{"compound": "La2AsSe", "space_group": "P4/mmm", "method": "r²SCAN+SOC", "density of states within about 0.4 eV of the Fermi energy [states/eV per atom]": 0.404}
{"compound": "Tl2VCl5Br", "space_group": "I4mm", "method": "r²SCAN", "volume [Å^3/atom]": 26.5}
{"compound": "CrGaF6", "space_group": "R-3", "method": "PBEsol+SOC", "net magnetization [μB per atom]": 0.37}
{"compound": "TiVPd4", "space_group": "C2/m", "method": "r²SCAN", "ΔHf [eV atom⁻¹]": -0.45}
{"compound": "AsTe", "space_group": "Fm-3m", "system": "+1% [001] uniaxial strain, lateral dimensions fixed", "method": "DFT-LDA", "density of states within about 0.2 eV of the Fermi energy [states/eV per atom]": 0.504, "mean magnitude of the group velocity on the Fermi surface [10⁵ m/s]": 15.66, "energy relative to the unstrained structure [meV atom⁻¹]": 1.243, "uniaxial normal stress (compression negative) [GPa]": 1.618}
{"compound": "SiP", "space_group": "P63mc", "expt.": "SiP (Cmc21): band gap 1.71 eV", "method": "r²SCAN+rVV10", "calculated Eg [eV]": 0.00}
{"compound": "SrLiSb", "space_group": "P63/mmc", "method": "DFT-LDA", "elastic constant C13 [GPa]": 23.34, "elastic constant C33 [GPa]": 52.82, "elastic constant C44 [GPa]": 34.61, "Poisson's ratio (Hill)": 0.183, "longitudinal sound speed in the polycrystalline material [km/s]": 4.227, "aggregate shear-wave velocity VS [km/s]": 2.633}
{"compound": "Cu2GeS3", "space_group": "Imm2", "system": "biaxially strained by +4.5% in the (100) plane, cell otherwise fixed", "method": "r²SCAN", "remark": "doubtful", "energy relative to the unstrained structure [meV atom⁻¹]": 38.46}
{"compound": "SrAuNiBiSb", "space_group": "P4/nmm", "method": "GGA-PBEsol", "volume [Å^3/atom]": 23.2}
{"compound": "V6ON5", "space_group": "I4/mmm", "method": "optB86b-vdW", "remark": "doubtful: it includes the strain energy of another functional's geometry", "ΔHf [eV atom⁻¹]": -0.99}
{"compound": "ZrTeSe4", "space_group": "C2/m", "system": "-3% biaxial strain in the (100) plane", "method": "rev-vdW-DF2", "me* [m_e]": 0.40}
{"compound": "TiNiSi2", "space_group": "Cmcm", "method": "r²SCAN", "calculated Eg [eV]": 0.00}
{"compound": "C4H12Cl2CoN20", "space_group": "P4nc", "system": "pressurized to 8 GPa", "method": "DD-RSH-CAM", "maximum site-projected spin moment [μB]": 0.921}
{"compound": "Ta5WCr4", "space_group": "P4/mmm", "system": "at 3 GPa", "method": "r²SCAN", "volume [Å^3/atom]": 14.9}
{"compound": "TaMoIrRh", "space_group": "Pmmm", "method": "HSE", "lowest q = 0 optical phonon frequency ν_opt (minus sign if imaginary) [1/cm]": 116.3}
{"compound": "In2Se", "space_group": "Pnnm", "method": "WC", "density of states within about 0.4 eV of the Fermi energy [states/eV per atom]": 0.300}
{"compound": "CaRuC", "space_group": "P4/nmm", "system": "pressurized to 6 GPa", "method": "r²SCAN", "volume strain εV [%]": -9.722}
{"compound": "Cu2ZnCl4", "space_group": "I-42m", "method": "MACE-MPA-0 (machine-learned potential)", "ΔHf [eV atom⁻¹]": -0.83}
{"compound": "wurtzite ZnS", "space_group": "P63mc", "system": "(11-20) in-plane biaxial strain of +1.5%", "expt.": "unstrained ZnS (P63mc): volume 19.81 Å³/atom (diffraction)", "method": "Stillinger-Weber (force field)", "volume [Å^3/atom]": 20.0}
{"compound": "Ag2Bi2ZrO4Se2", "space_group": "I4/mmm", "system": "(001) in-plane biaxial strain of -1.5%", "method": "GGA-PBEsol", "remark": "doubtful", "k at 589 nm": 0.691}
{"compound": "NbW3S2Se6", "space_group": "P-6m2", "method": "PBEsol+DMFT", "highest long-lived on-site d-electron moment in the paramagnetic (PM) phase [μB]": 0.229, "max. d-shell μ_inst [μB]": 1.709, "effective mass enhancement": 1.136}
{"compound": "In3S4", "space_group": "C2/m", "method": "r²SCAN", "shortest In–X distance (X any atom) [Å]": 2.557}
{"compound": "YPdHg", "space_group": "P-62m", "method": "PET-MAD-S 1.6 (machine-learned potential)", "lowest q = 0 optical phonon frequency ν_opt (minus sign if imaginary) [1/cm]": 59.41}
{"compound": "KScBi2O6", "space_group": "R3", "system": "R3 order with 100% unlike pairs", "method": "TASK", "calculated Eg [eV]": 1.27}
{"compound": "Pb2FeBiO6", "space_group": "Fm-3m", "method": "GGA-PBEsol", "remark": "doubtful", "volume [Å^3/atom]": 13.5}
{"compound": "Ca2AgBiS4", "space_group": "P2/m", "method": "sX-LDA", "calculated Eg [eV]": 1.88}
{"compound": "CsBaAs", "space_group": "P-62m", "method": "MS-B86bl", "calculated lowest direct bandgap [eV]": 0.365}
{"compound": "NaO2I", "space_group": "C2/c", "method": "GGA-PBEsol", "bulk modulus B0 [GPa]": 32}
{"compound": "V3Ti2Se7Te3", "space_group": "P3m1", "system": "with the lattice vectors of Hf3Ti2Se7Te3", "method": "rev-vdW-DF2", "net magnetization [μB per atom]": 0.23}
{"compound": "MgAl2GeO6", "space_group": "P-3m1", "system": "biaxially strained by -2.4% in the (0001) plane, cell otherwise fixed", "method": "rev-vdW-DF2", "calculated lowest direct bandgap [eV]": 0.278}
{"compound": "HgBiSb", "space_group": "C2/m", "method": "HSE", "remark": "doubtful: it includes the strain energy of another functional's geometry", "ΔHf [eV atom⁻¹]": 0.06}
{"compound": "BiSbSe2Te", "space_group": "R-3m", "expt.": "BiSbSe2Te (tetradymite solid solution, R-3m): band gap 0.3 eV (77 K, scanning tunneling spectroscopy)", "method": "mBEEF", "calculated lowest direct bandgap [eV]": 0.805}